Computed values

Formula  Symmetry  System  Functional  Remark  Result  experiment
In2Ga3ScN6  P3m1  -  PET-OMAD-S (machine-learned potential)  -  bulk modulus B0 152 GPa  -
SnSi2O6  C2  +1.6% biaxial strain in the (001) plane  GGA-PBEsol  -  calculated E_gap 3.30 eV  -
AlNb2Ni  Pmm2  8 GPa  GGA-PBE  -  electronic DOS g(EF) 0.930 states/eV per atom; ⟨vF⟩ 2.726 10⁵ m/s  -
Ge2N4Sn  Pm  -  GGA-PBEsol  -  electron band mass 0.19 m_0  -
33R-SiC  R3m  -  PET-MAD-S 1.6 (machine-learned potential)  -  atomic volume 10.4 Å3/atom  SiC (P3m1): volume = 10.34 Å³/atom (diffraction)
Na6OS5  P31m  -  mBJ  -  calculated E_gap 2.07 eV  -
W4S3Se5  Cm  Cm order with 50% unlike pairs  GGA-PBE  doubtful: it includes the strain energy of another functional's geometry  formation energy from the elements -0.65 eV atom⁻¹  -
mercuric sulfide (HgS)  P63mc  -  GGA-PBEsol  -  atomic volume 25.8 Å3/atom  HgS (F-43m): volume = 25.05 Å³/atom (diffraction)
Ag3Cr2NaO6  Pc  -  PBE+U  -  net spin moment 0.33 μ_B/atom  -
Au3Ga3S2Se4  -  two-dimensional crystal  GGA-PBE  doubtful: it includes the strain energy of another functional's geometry  formation energy from the elements -0.13 eV atom⁻¹  -
La2LiRh2  P4/mbm  -  RPBE  without LO-TO splitting  top zone-centre optical mode 302 cm^-1  -
GeN2Zr  R-3m  -  optB88-vdW  -  calculated smallest direct gap 1.225 eV  -
AlInO6Sc2  R3  (0001) plane strained biaxially by +1%  LDA  -  strain along the (0001) plane normal -0.905 %  -
AlBi2FeO6  P4/mmm  -  r²SCAN  doubtful: it includes the strain energy of another functional's geometry  formation energy from the elements -1.68 eV atom⁻¹  -
Sc4InN5  R-3m  -1% biaxial strain in the (0001) plane  WC  -  electron band mass 0.35 m_0  -
Mn  Fm-3m  at 6 GPa  WC  doubtful: it includes the strain energy of another functional's geometry  enthalpy relative to the bcc phase -82.74 meV atom⁻¹  -
ordered In0.5Ga0.5P  P-4m2  at the lattice parameters of InGaAs2  SevenNet-0 (machine-learned potential)  -  lowest ω_opt(Γ) (< 0 if imaginary) 93.59 cm^-1  -
ordered RbBr0.75Cl0.25  Im-3m  -  GGA-PBEsol  -  bulk modulus B0 18 GPa  -
platinum (Pt)  -  -  PBE+SOC  -  electronic DOS in a window of about ±0.2 eV centered on the Fermi energy 1.573 states/eV per atom; ⟨vF⟩ 4.090 10⁵ m/s  -
YAl4N5  I4/m  -  GGA-PBEsol  -  calculated E_gap 2.37 eV  -
β-MoNi4  -  (001) plane strained biaxially by +0.5%  PET-OMat-S (machine-learned potential)  -  atomic volume 11.7 Å3/atom  unstrained MoNi4 (I4/m): volume = 11.66 Å³/atom (diffraction)
CoO10P2V2  P21/c  -  PBE+U  -  formation energy from the elements -2.49 eV atom⁻¹  -
MnP-type NiSi  Pnma  +2% biaxial strain in the (001) plane, other dimensions held  rev-vdW-DF2  -  electronic DOS in a window of about ±0.2 eV centered on the Fermi energy 0.265 states/eV per atom  -
h-magnesia  P63/mmc  under uniaxial strain of +2.25% in the [0001] direction  AM05  -  atomic volume 11.5 Å3/atom  unstrained MgO (Fm-3m): volume = 9.31 Å³/atom (296 K, diffraction)